Calculated properties

| Formula | Space group | System | Theory | Remark | Volume [Å³ per atom] | experiment |
|---|---|---|---|---|---|---|
| Y2GaSb4 | P-4m2, #115 | - | DFT-HSE06 | - | 27.0 | - |
| Sr2RuAlO6 | Fm-3m | +1% biaxial strain in the (001) plane | MACE-MPA-0 (machine-learned potential) | not the ground state | 11.9 | - |
| Ta5Si | Cmmm, #65 | - | DFT-HSE06 | - | 17.2 | - |
| GdCuO2 | P6_3/mmc, #194 | - | rigid-ion Morse (force field) | doubtful: it relaxed to a cell whose proportions differ from the given one's by over 8% | 15.8 | - |
| Rb3K3TeS2Se3 | R3 | - | DFT-r2SCAN | - | 37.2 | - |
| Ta2Co | I4/mcm | - | DFT-PBEsol | - | 15.1 | volume = 15.49 Å³/atom (diffraction) |
| MgTaPt2 | Pmm2, #25 | - | DFT-r2SCAN | - | 16.1 | - |
| BaLa2Hg3 | P4/mmm | - | WC | - | 29.0 | - |
| NbSn3S8 | P-3m1 | at 2 GPa | r2SCAN+D3(BJ) | - | 21.4 | - |
| Ni2SnSb | P-6m2, #187 | ε_biax = +1.2% in the (0001) plane | AM05 | - | 16.8 | - |
| Hg3S2Te | R3m, #160 | - | PET-OMAD-S (machine-learned potential) | - | 28.2 | - |
| LaAlCN2O2 | P3m1, #156 | - | SevenNet-l3i5 (machine-learned potential) | - | 13.2 | - |